First-principles data

crystal, space group, method, remark, top zone-centre optical mode [cm-1], experiment
Cs₃Y₂(NH₂)₉, "R3̄c, no. 167", DFT-r2SCAN, has imaginary modes; without LO-TO splitting, 3555, -
Ag2TeS, Cmc21, r2SCAN+rVV10, without LO-TO splitting, 276, -
Hg₂ZnO₃, "Cmc2₁, no. 36", DFT-r2SCAN, has imaginary modes; without LO-TO splitting, 522, -
Y₃IrO₆, "R3̄, no. 148", DFT-r2SCAN, without LO-TO splitting, 639, -
VSi₂O₆, "C2/c, no. 15", r2SCAN+U, has imaginary modes; without LO-TO splitting, 1138, -
Sc₃RhC₄, "Immm, no. 71", DFT-r2SCAN, has imaginary modes; without LO-TO splitting, 1111, -
Eu₂FeH₆, "Fm3̄m, no. 225", r2SCAN+U, without LO-TO splitting, 1561, -
CaV(PO₄)₂, "C2/m, no. 12", r2SCAN+U, without LO-TO splitting, 1199, -
antimony oxysulfide (Sb₂OS₂), "C2/m, no. 12", r2SCAN+rVV10, has imaginary modes; without LO-TO splitting, 629, -
wurtzite-derived Mg2SbN3, Cmc21, DFT-r2SCAN, without LO-TO splitting, 741, -
molybdenum diselenide (MoSe₂), "P6̄m2, no. 187", r2SCAN+rVV10, without LO-TO splitting, 355, "MoSe2 (bilayer, P63/mmc): highest zone-centre phonon 354 cm⁻¹ (few layers, 2 layers, 4 K, near-resonant Raman)"
CaGe(SO4)3, R3c, DFT-r2SCAN, without LO-TO splitting, 1378, -
Sr₃Mo₂N₆, "Imm2, no. 44", DFT-r2SCAN, without LO-TO splitting, 908, -
Zr₃Al₄C₆, "R3̄m, no. 166", DFT-r2SCAN, without LO-TO splitting, 812, -
CoSb2, Pnnm, DFT-r2SCAN, has imaginary modes; without LO-TO splitting, 251, -
LiB₂N₂H₁₁, "P2₁/c, no. 14", r2SCAN+rVV10, without LO-TO splitting, 3511, -
SrSnIrO₆, "P3̄1c, no. 163", DFT-r2SCAN, without LO-TO splitting, 704, -
LiNO3, R-3c, DFT-r2SCAN, without LO-TO splitting, 1405, "highest zone-centre phonon 1385 cm⁻¹ (single crystal, polarized Raman spectroscopy)"
Na2Mg(CO3)2, R-3, DFT-r2SCAN, without LO-TO splitting, 1450, -
NdBi₂O₄Br, "P4/mmm, no. 123", DFT-r2SCAN, without LO-TO splitting, 524, -
trigonal K₃NaCr₂O₈, -, DFT-r2SCAN, without LO-TO splitting, 988, "highest zone-centre phonon 943.5 cm⁻¹ (powder, 297 K, infrared absorption)"
PtSnO4, I41md, DFT-r2SCAN, without LO-TO splitting, 787, -
LaAgTiO4, P4/nmm, DFT-r2SCAN, without LO-TO splitting, 848, -
Ag2SnSiTe4, Fmm2, r2SCAN+rVV10, without LO-TO splitting, 354, -